compound  space group  system  experiment  theory  remark  result
SnGeTe2  Cm  -1.5% biaxial strain in the (100) plane  -  GW (G0W0 from PBE)  -  computed band gap 0.20 eV
ordered Mg0.6Zn0.4O  R-3m  -  -  GGA-PBE  -  elastic constant C13 80.04 GPa; elastic constant C33 309.1 GPa; elastic constant C44 70.65 GPa
BaSrTi2O6  Cm  +4.5% biaxial strain parallel to (001)  unstrained Ba0.5Sr0.5TiO3 (alloy, Pm-3m): static permittivity 1077 (RLC bridge at 1 kHz)  GGA-PBEsol  doubtful  static dielectric constant 36.7
WReS2Te2  P-6m2  -  -  PBE+D3(BJ)  -  density 9.570 g/cm³; mean distance to the nearest neighbour 2.569 Å; lattice constant a 3.242 Å; lattice constant c 13.14 Å; mean distance from the Re site to its 6 nearest neighbours 2.710 Å
Ni3Zn3CrO8  C2/m  -  -  PBE+U  -  lattice constant a 10.40 Å; lattice constant b 6.046 Å; lattice constant c 5.998 Å; β of the conventional cell 124.7 °
MgCdCoO3  P3m1  -  -  MACE-MPA-0 (machine-learned potential)  without LO-TO splitting  highest zone-center phonon 559 cm⁻¹
WMoS3Se  Cm  +6.75% shear, axes [001] and [010]  -  GFN1-xTB (tight binding)  doubtful: it relaxed to a cell whose proportions differ from the given one's by over 8%  energy relative to the unstrained cell 17.36 meV/atom; shear stress 4.668 GPa
LaCuOSe  P4/nmm  -1.6% biaxial strain parallel to (001)  unstrained LaCuOSe (P4/nmm): band gap 2.8 eV (direct)  HSEsol  -  computed smallest direct gap 2.684 eV
AgInOSe  Pmm2  -  -  r2SCAN+D3(BJ)  -  density of states within about 0.2 eV of the Fermi level 0.187 states/eV per atom; mean Fermi velocity 3.966 10⁵ m/s
KAl2Ga  F-43m  -  -  PET-MAD-S 1.6 (machine-learned potential)  -  lowest optical phonon at the zone centre (negative if imaginary) 103.3 cm⁻¹
ordered SnS0.5Se0.5  R-3m  -  -  GGA-PBEsol  without LO-TO splitting  highest zone-center phonon 181 cm⁻¹
AlB2N3  Cmc21  at 16 GPa  -  GGA-PBE  -  electron effective mass 0.86 electron masses
CoNiGeSi  Pmm2  under uniaxial strain of +2.4% in the [001] direction  -  PET-OMat-S (machine-learned potential)  doubtful: it relaxed to a cell whose proportions differ from the given one's by over 8%  volume 12.4 Å³ per atom
RuNi7Si4  P-3m1  -  -  GGA-PBE  -  density 7.645 g/cm³; mean distance to the nearest neighbour 2.344 Å; lattice constant a 3.921 Å; lattice constant c 10.18 Å; mean distance from the Ru site to its 14 nearest neighbours 2.634 Å
ScTiN2  Pmmn  -  -  RPBE  -  formation energy -1.63 eV per atom
ordered Cd0.25Zn0.75Se  P-43m  -  Cd0.25Zn0.75Se (alloy, F-43m): band gap 2.46 eV (film, 15 K, photoluminescence)  GGA-PBEsol  -  computed smallest direct gap 0.975 eV
HfZrTiN3  Imm2  under uniaxial strain of +1.5% in the [100] direction  -  GGA-PBEsol  -  longest distance from N to its first shell of neighbours 2.287 Å; mean transverse strain -0.385 %
Ba3Ti2SnO9  Cmmm  +3.38% shear strain between [010] and [100]  -  GGA-PBE  -  energy relative to the unstrained cell 4.219 meV/atom; shear stress 2.972 GPa
ordered Si0.5Ge0.5  P63/mmc  at 2 GPa  -  GFN1-xTB (tight binding)  -  density of states within about 0.2 eV of the Fermi level 0.482 states/eV per atom; mean Fermi velocity 6.394 10⁵ m/s; enthalpy relative to the wurtzite structure 299.1 meV/atom
CdAs2O6  P-31m  +1% biaxial strain parallel to (0001)  -  PET-OMAD-S (machine-learned potential)  -  energy relative to the unstrained cell 2.656 meV/atom; mean in-plane stress, positive in tension 3.724 GPa
Cu2O  R-3m  uniaxial strain ∥ [1-100]: +2.4%, transverse dimensions constant  -  PET-OMAD-S (machine-learned potential)  doubtful: it relaxed to a cell whose proportions differ from the given one's by over 8%  energy relative to the unstrained cell 4.067 meV/atom; uniaxial stress, positive in tension 2.510 GPa
wurtzite AlAs  P63mc  -  AlAs (sphalerite, F-43m): Debye temperature 417 K  GGA-PBEsol  -  elastic Debye temperature 374.9 K
anatase TiO2  I41/amd  -  volume 11.35 Å³/atom (298 K, diffraction)  GGA-PBE  -  volume 11.7 Å³ per atom
InCu3O2  Cmme  -  -  MACE-MPA-0 (machine-learned potential)  -  shear modulus (Hill average) 7.37 GPa; Young's modulus (Hill average) 21.33 GPa; Poisson's ratio (Hill average) 0.448; longitudinal speed of sound in a polycrystal 3.637 km/s; transverse speed of sound in a polycrystal 1.115 km/s; elastic Debye temperature 150.8 K
Pb3Ge5  Pm  -  -  PET-OMat-S (machine-learned potential)  without LO-TO splitting  highest zone-center phonon 234 cm⁻¹
TlNi3F7  Imma  -  -  PBE+U  -  magnetic moment 0.00 μB per atom
ordered Ge0.4Si0.6C  P3m1  +3% (0001) biaxial strain, out-of-plane dimension fixed  -  GFN1-xTB (tight binding)  -  energy relative to the unstrained cell 29.51 meV/atom; mean in-plane stress, positive in tension 12.60 GPa
LaPb3  Pm-3m  -  -  GGA-PBEsol  -  shear modulus (Hill average) 24.38 GPa; Young's modulus (Hill average) 63.85 GPa; elastic constant C11 77.21 GPa; elastic constant C12 45.21 GPa; elastic constant C44 32.33 GPa; Poisson's ratio (Hill average) 0.309
Heusler MnRh2Ge  -  -  -  GGA-PBEsol  -  lowest optical phonon at the zone centre (negative if imaginary) 164.2 cm⁻¹
MgCdNF  P3m1  -  -  LDA  doubtful  lowest optical phonon at the zone centre (negative if imaginary) 70.93 cm⁻¹
alpha-LiFeO2-type LiInO2  -  -  -  GGA-PBE  -  volume 11.6 Å³ per atom
BaNiAuGa2  P4/nmm  -  -  GGA-PBE  -  magnetic moment 0.00 μB per atom